rhombohedral AgBr3 in R-3m by vdW-DF3-opt2 => volume 30.5 Å³ per atom
cubic TaMo in Fd-3m by DFT-LDA => energy of formation -0.10 eV per atom
hexagonal Ta5Zn in P-62m by PET-MAD-S 1.6 (machine-learned potential) => lowest optical phonon at the zone centre (negative if imaginary) 48.44 cm⁻¹
orthorhombic Ti3Mo2Zn in Cmmm by rSCAN => density of states within about 0.2 eV of the Fermi level 0.856 states/eV per atom
orthorhombic Sr2HfO4 in Pbam by DFT (PBEsol) => volume 14.6 Å³ per atom
monoclinic Ag2CdGeSe2Te2 in C2 by r2SCAN meta-GGA (remark: doubtful: the gap is so narrow that the bands may be inverted) => mean electron mass 0.05 electron masses
rhombohedral Ca2AuO2I in R-3m by r2SCAN meta-GGA => hole mass (harmonic mean over directions) 0.587 m_e
tetragonal CdHg2Zn2Se5 in I-4m2, +1% isotropic strain within the (001) plane by r2SCAN meta-GGA => strain normal to the (001) plane -1.348 %
trigonal In2HfN3 in P-3m1 by LDA+SOC => calculated band gap 0.00 eV
orthorhombic AgC2N3 (silver dicyanamide) in Pnma, -1% uniaxial strain parallel to [001] by DFT-LDA => calculated band gap 3.49 eV
monoclinic Ru4CuPtAl6 in C2/m by r2SCAN-L => density of states within about 0.4 eV of the Fermi level 0.207 states/eV per atom
monoclinic CuNiAgIn2 in Cm by HISS+SOC => calculated band gap 0.00 eV
rock-salt scandium monosulfide, -0.75% uniaxial strain parallel to [001] by PET-MAD-S 1.6 (machine-learned potential) => volume 17.6 Å³ per atom [measured: unstrained ScS (Fm-3m): volume 17.23 Å³/atom (diffraction)]
trigonal MoPd2Au2 in P-3m1 by r2SCAN+SOC => density of states within about 0.2 eV of the Fermi level 0.756 states/eV per atom
hexagonal Ba2AgCuAs2 in P-6m2 by rev-vdW-DF2 (remark: without LO-TO splitting) => top optical phonon 181 cm⁻¹
hexagonal CeLiGe in P6_3/mmc by PET-OMat-S (machine-learned potential) (remark: without LO-TO splitting) => top optical phonon 411 cm⁻¹
tetragonal Ti2Ir in I4/mmm by BEEF-vdW => volume 15.5 Å³ per atom
Ta2VFeCo2 in C2/m by HSEsol => calculated band gap 0.00 eV
monoclinic In3GaP3As in Cm by MACE-MPA-0 (machine-learned potential) => energy of formation -0.26 eV per atom
trigonal BeCd2Se3 in P3m1 by DFT (PBEsol) => mean electron mass 0.10 electron masses
tetragonal Cd4HgS5 in I-4m2 by r2SCAN meta-GGA => calculated smallest direct gap 1.108 eV
rhombohedral Ga5P3Sb2 in R3m, -0.8% uniaxial strain parallel to [11-20] by r2SCAN meta-GGA => lowest optical phonon at the zone centre (negative if imaginary) 38.81 cm⁻¹
tetragonal Sr2Fe2OS2H2 in I4/mmm by PBEsol+DMFT => largest lasting moment of a d shell in the paramagnet 3.786 μB, largest instantaneous moment of a d shell 3.817 μB
tetragonal Rb4OBrI in I4mm, at the lattice parameters of K4OBrI by r2SCAN meta-GGA (remark: without LO-TO splitting) => top optical phonon 279 cm⁻¹